Calculated properties

According to SevenNet-0 (machine-learned potential), Hf3ZrNi4Ga2Sb2 in C2 (+2.4% uniaxial strain along [001]) has a volume per atom of 18.3 Å³/atom.
At the Stillinger-Weber (force field) level, Zn3Cd3TeS3Se2 in Cm shows a volume per atom of 24.7 Å³/atom.
According to DFT (PBEsol), UCs2O4 in I4/mmm has a volume per atom of 20.2 Å³/atom.
According to DFT (r2SCAN), Lu2Sc3GaN6 in Pm has a volume per atom of 11.8 Å³/atom.
According to MACE-MPA-0 (machine-learned potential), Mn in P6_3/mmc has a volume per atom of 11.1 Å³/atom. When Mn (I-43m) is measured, the volume is 12.20 Å³/atom (diffraction).
At the PET-OMat-S (machine-learned potential) level, Hg2Zn6S6TeSe in Imm2 (under biaxial strain of +0.8% in the (001) plane) shows a volume per atom of 23.5 Å³/atom.
According to PET-OMat-S (machine-learned potential), KPH in P1 (-3% [100] uniaxial strain) has a volume per atom of 25.8 Å³/atom.
According to DFT (PBEsol), Co2Pt5Ni3 in C2/m has a volume per atom of 12.9 Å³/atom.
According to r2SCAN+D3(BJ), Al4Ga4Te3SeS4 in P3m1 has a volume per atom of 25.3 Å³/atom.
At the MACE-MPA-0+D3(BJ) (machine-learned potential) level, C4F6 in R-3m (at 6 gigapascals) shows a volume per atom of 11.1 Å³/atom.
According to PET-OMAD-S (machine-learned potential), orthorhombic NiGe in Pnma (under biaxial strain of +1% in the (001) plane) has a volume per atom of 13.2 Å³/atom. When unstrained NiGe (Pnma) is measured, the volume is 13.40 Å³/atom (diffraction).
At the HSEsol level, Ag5Sc in C2/m (under biaxial strain of +2% in the (010) plane) shows a volume per atom of 17.6 Å³/atom.
According to r2SCAN+rVV10+SOC, InPdPt2Mg4 in R-3m has a volume per atom of 16.6 Å³/atom.
According to DFT (PBEsol), FeNbF6 in Fm-3m (at 3 GPa) has a volume per atom of 15.5 Å³/atom. As measured, FeNbF6 (R-3) at ambient pressure has a volume of 14.92 Å³/atom (diffraction).
According to DFT (PBEsol), Sn2AsTeSe3 in C2 has a volume per atom of 27.6 Å³/atom.
At the MACE-MPA-0 (machine-learned potential) level, CuSmO2 in R-3m shows a volume per atom of 16.8 Å³/atom. Experiment gives it a volume of 16.51 Å³/atom (diffraction).
According to DFT (PBEsol), CuBr in P6_3mc (at 3 gigapascals) has a volume per atom of 20.8 Å³/atom. When CuBr (P63mc) at ambient pressure is measured, the volume is 23.77 Å³/atom (diffraction).
According to BEEF-vdW, tungsten bronze Nb5LaK2O15 (under biaxial strain of -2.4% in the (001) plane) has a volume per atom of 13.4 Å³/atom.
At the SevenNet-0 (machine-learned potential) level, Hg3Sn3Se4Te2 in C2/m shows a volume per atom of 27.8 Å³/atom.
At the DFT (PBEsol) level, CuLiPb2S2F2 in P-4m2 shows a volume per atom of 16.7 Å³/atom.
At the r2SCAN+D3(BJ)-ATM+SOC level, Si3C2Sn in P3m1 (under biaxial strain of -0.75% in the (0001) plane) shows a volume per atom of 14.9 Å³/atom.
According to DFT (PBEsol), LiBGeO4 in I-4 (under biaxial strain of -0.5% in the (110) plane) has a volume per atom of 10.0 Å³/atom. In experiments on unstrained LiBGeO4 (I-4), the volume is 9.99 Å³/atom (diffraction).
At the SevenNet-0 (machine-learned potential) level, K2CdSi in Cmcm shows a volume per atom of 33.1 Å³/atom.
At the hybrid DFT (HSE06) level, Bi2FeF8 in C2/m (under biaxial strain of +0.5% in the (001) plane) shows a volume per atom of 15.0 Å³/atom.
At the hybrid DFT (HSE06) level, CuBaO2 in Cmmm (+0.8% [010] uniaxial strain) shows a volume per atom of 15.3 Å³/atom.
According to PET-OMAD-S (machine-learned potential), CdZn3S3Se in P3m1 has a volume per atom of 21.2 Å³/atom.
At the rVV10 level, C10H2Cl2O2S2 in P2_1/c (at 6 gigapascals) shows a volume per atom of 11.3 Å³/atom. Experiment gives C10H2Cl2O2S2 (P21/c) at ambient pressure a volume of 14.55 Å³/atom (100 K, diffraction).
According to hybrid DFT (HSE06), Sc5SiS4 in I4/m has a volume per atom of 18.1 Å³/atom.
According to DFT (r2SCAN), Ag3AuBa2Ge4 in P-4m2 (at 3 gigapascals) has a volume per atom of 22.1 Å³/atom.
At the DFT (PBEsol) level, Cs3PoF in Pm-3m shows a volume per atom of 39.3 Å³/atom.
At the DFT (r2SCAN) level, Li4Y3Ge4 in Immm shows a volume per atom of 18.7 Å³/atom.
At the MACE-MPA-0 (machine-learned potential) level, Hf2TaWCr8 in P-4m2 shows a volume per atom of 14.3 Å³/atom.